First-principles data

* AlSb: DFT-HSE06 calculated energy gap 1.78 eV [experimental value: band gap 1.6 eV]
* NaCa2AsO in #123: mBEEF electron band mass 0.29 m0
* Rb3YBr6 in #148: HSE03 calculated Eg^dir 5.422 eV
* PdTl2F6 in Fm-3m, -2.25% uniaxial strain along [110], other dimensions held: HSE03 calculated Eg^dir 2.592 eV